trigonal HgZn7S6Se2 [P3m1]; hybrid DFT (HSE06); calculated bandgap energy 2.04 eV
rhombohedral LiLaS2 [R3m]; TASK; calculated bandgap energy 3.44 eV
tetragonal HfZr3P2 [I4mm]; BLYP; calculated bandgap energy 0.00 eV
orthorhombic Cd2Sn2S3Te [Amm2]; vdW-DF3-opt2; calculated bandgap energy 0.00 eV
hexagonal Mo2Se3Te [P-6m2]; r²SCAN+D3(BJ); calculated bandgap energy 0.64 eV [experiment: Mo2Se3Te (alloy, P63/mmc): optical gap 1.42 eV (1 layer, photoluminescence peak)]
cubic LuZrF6 [Fm-3m]; hybrid DFT (HSE06); calculated bandgap energy 0.00 eV
post-aragonite strontium carbonate; hybrid DFT (HSE06); calculated bandgap energy 6.59 eV
tetragonal BaYNO [P4/mmm]; hybrid DFT (HSE06); calculated bandgap energy 0.92 eV